DFT results

Experimentally, Sb2O3 (Fd-3m) has a volume of 17.10 Å³/atom (diffraction). When Sb<sub>2</sub>O<sub>3</sub> (space group C2/m, #12) is calculated with rev-vdW-DF2, the volume per atom is 15.5 Å3/atom.

When CuGe<sub>2</sub>As<sub>3</sub> (space group Imm2, #44) is calculated with PET-OMat-S (machine-learned potential), the volume per atom is 22.9 Å3/atom.

We ran MACE-MPA-0 (machine-learned potential) on Hg<sub>3</sub>AuSr<sub>2</sub> (space group Imm2, #44) and found that its volume per atom is 28.9 Å3/atom.

When V10Os (space group C2/m) is calculated with r2SCAN, the volume per atom is 13.2 Å3/atom.

We ran PBEsol on MnHf<sub>2</sub>CrZr<sub>2</sub> (space group Cmcm, #63) and found that its volume per atom is 18.0 Å3/atom.

We ran PBEsol on ZnCaSSe (space group P6<sub>3</sub>mc, #186) and found that its volume per atom is 26.3 Å3/atom.

We ran MACE-MPA-0 (machine-learned potential) on BaZnGa2 (space group Cmcm) and found that its volume per atom is 24.0 Å3/atom.

We ran PBEsol on PbRu2S6 (space group P-31m) and found that its volume per atom is 18.2 Å3/atom.

We ran PET-MAD-S 1.6 (machine-learned potential) on Pb<sub>2</sub>SrBaTe<sub>4</sub> (space group P2/m, #10) and found that its volume per atom is 37.6 Å3/atom.

When Ni<sub>3</sub>Co<sub>2</sub>Fe<sub>2</sub> (space group Cmmm, #65) is calculated with SevenNet-0 (machine-learned potential), the volume per atom is 11.0 Å3/atom.

When SnV (space group P6/mmm, #191) (under biaxial strain of -1% in the (10-10) plane) is calculated with PBEsol, the volume per atom is 19.0 Å3/atom.

When GaBa<sub>5</sub> (space group P4/mmm, #123) is calculated with r2SCAN, the volume per atom is 54.5 Å3/atom.

We ran HSE06 on PdMnP (space group P-62m, #189) (remark: not the ground state) and found that its volume per atom is 14.9 Å3/atom.

We ran PBEsol on Ag4CuIn3 (space group P3m1) and found that its volume per atom is 18.4 Å3/atom.

Measurements on CaGeP2O8 (C2/c) find a volume of 11.48 Å³/atom (293 K, diffraction). We ran r2SCAN-L on CaGeP<sub>2</sub>O<sub>8</sub> (space group C2/c, #15) and found that its volume per atom is 11.5 Å3/atom.

When NiCu<sub>3</sub>V<sub>12</sub> (space group I4/mmm, #139) is calculated with PBEsol, the volume per atom is 12.5 Å3/atom.

We ran r2SCAN on Zn<sub>3</sub>Cu<sub>2</sub>Mn<sub>3</sub> (space group Immm, #71) and found that its volume per atom is 13.6 Å3/atom.

As measured, Pd (Fm-3m) has a volume of 14.75 Å³/atom (diffraction). When Pd (space group Fm-3m, #225) is calculated with vdW-DF-cx, the volume per atom is 14.6 Å3/atom.

We ran r2SCAN+rVV10 on Al<sub>5</sub>IrCoTa (space group P1, #1) and found that its volume per atom is 14.3 Å3/atom.

When Sn<sub>3</sub>TaSSe<sub>7</sub> (space group P3m1, #156) (under biaxial strain of +1% in the (0001) plane) is calculated with rVV10, the volume per atom is 25.9 Å3/atom.

When CdI2-type YbI<sub>2</sub> is calculated with rVV10, the volume per atom is 39.5 Å3/atom.

In experiments on TiNiO3 (R-3), the volume is 10.11 Å³/atom (diffraction). When ilmenite TiNiO<sub>3</sub> (space group R-3, #148) is calculated with SevenNet-0 (machine-learned potential), the volume per atom is 10.4 Å3/atom.

When TiP-type HfAs (space group P6<sub>3</sub>/mmc, #194) (under biaxial strain of +3% in the (0001) plane) is calculated with SCAN, the volume per atom is 19.9 Å3/atom.

When Rb₃KMg₂Pb₂ (space group Pm) is calculated with r2SCAN, the volume per atom is 43.2 Å3/atom.